First-principles data

We ran DFT (PBE) on GeSi5N8 (space group I-4) (+1.6% biaxial strain in the (001) plane) and found that its atomic volume is 10.2 Å^3/atom.

We ran EAM (force field) on Co3Al (space group P-3m1) (-2% uniaxial strain along [11-20]) and found that its atomic volume is 11.5 Å^3/atom.

In experiments on unstrained HfN (Fm-3m), the volume is 11.53 Å³/atom (diffraction). We ran DFT (PBEsol) on hafnium(III) nitride (space group P6$_{3}$/mmc, hexagonal) (uniaxial strain ε = +3.6% along [0001]) and found that its atomic volume is 11.6 Å^3/atom.

We ran DFT (PBEsol) on GaAlO3 (space group R3m) (+1.6% biaxial strain in the (11-20) plane) and found that its atomic volume is 9.8 Å^3/atom.

When C3 Nb1 Ta2 (space group P$\bar{3}$m1, trigonal) is calculated with DFT (PBE), the atomic volume is 11.2 Å^3/atom.

We ran PET-OMAD-S (machine-learned potential) on Ba2SrTi3O9 (space group P4mm) (-1.2% biaxial strain in the (001) plane) and found that its atomic volume is 12.3 Å^3/atom.

When Ga4 S1 Se1 Te2 (space group P3m1, trigonal) (ordered, space group P3m1, 25% unlike pairs) is calculated with DFT-LDA, the atomic volume is 25.5 Å^3/atom.

In the lab, CoPb2TeO6 (Fm-3m) shows a volume of 12.82 Å³/atom (diffraction). When cubic double perovskite CoPb$_{2}$TeO$_{6}$ is calculated with DFT (r2SCAN) (remark: not the ground state), the atomic volume is 12.6 Å^3/atom.

We ran DFT (PBEsol) on HfTi3O8 (space group P2/m) (-0.5% biaxial strain in the (001) plane) and found that its atomic volume is 10.8 Å^3/atom.

When Sc2TaNbO8 (space group Immm) is calculated with MACE-MPA-0 (machine-learned potential), the atomic volume is 12.2 Å^3/atom.

When Bi1 Fe2 O6 Ru1 (space group R3, rhombohedral) (under an applied pressure of 2.5 GPa) is calculated with DFT (PBE) (remark: not the ground state), the atomic volume is 11.8 Å^3/atom.

We ran DFT (PBE) on Hg8Te3Se2S3 (space group P4mm) and found that its atomic volume is 36.1 Å^3/atom.

When sodium aluminum dioxide (space group Fd$\bar{3}$m, cubic) is calculated with PET-MAD-S 1.6 (machine-learned potential), the atomic volume is 15.7 Å^3/atom.

Measurements on MoS2 (R3m) find a volume of 17.61 Å³/atom (diffraction). We ran MACE-MPA-0+D3(BJ) (machine-learned potential) on 3R-moly disulfide and found that its atomic volume is 17.5 Å^3/atom.

When Ru2IrNiSi8 (space group R3m) (at 5 GPa) is calculated with DFT (PBE), the atomic volume is 14.4 Å^3/atom.

When Zr3Si3N8 (space group R3) (+0.5% uniaxial strain along [0001]) is calculated with DFT (PBE), the atomic volume is 12.1 Å^3/atom.

When Bi1 Fe1 I1 (space group Pmn2$_{1}$, orthorhombic) (uniaxial strain ε = -2.25% along [001]) is calculated with PET-OMat-S (machine-learned potential), the atomic volume is 24.5 Å^3/atom.

We ran DFT (PBEsol) on P2 Pb2 S7 (space group C2, monoclinic) (uniaxial strain ε = +0.5% along [001]) and found that its atomic volume is 23.9 Å^3/atom.

In experiments on RuTi (Pm-3m), the volume is 14.42 Å³/atom (diffraction). We ran revPBE on B2 RuTi (space group Pm-3m) and found that its atomic volume is 14.8 Å^3/atom.

When Ta1 Ti1 W2 (space group F$\bar{4}$3m, cubic) is calculated with SevenNet-0 (machine-learned potential), the atomic volume is 16.6 Å^3/atom.

When Si2CGe (space group P-6m2) (at 8 GPa) is calculated with DFT-LDA, the atomic volume is 13.8 Å^3/atom.

We ran MACE-MPA-0 (machine-learned potential) on C1 Hf3 Mo3 N5 (space group P3m1, trigonal) and found that its atomic volume is 11.1 Å^3/atom.

When Ge6 Nb6 Ni16 Si1 (space group Fm$\bar{3}$m, cubic) is calculated with DFT (PBE), the atomic volume is 12.9 Å^3/atom.

When Cr4 P3 V1 (space group I4/mcm, tetragonal) is calculated with DFT (PBE), the atomic volume is 11.6 Å^3/atom.